Calculated properties

crystal; space group; system; experiment; functional; volume [Å^3/atom]
SrBi2S6; P-31m, No. 162; +2% uniaxial strain along [1-100]; -; PBEsol; 27
hexagonal Gd2O3; -; -1.2% biaxial strain in the (10-10) plane; unstrained Gd2O3 (Ia-3): volume 15.70 Å³/atom (diffraction); PET-OMat-S (machine-learned potential); 14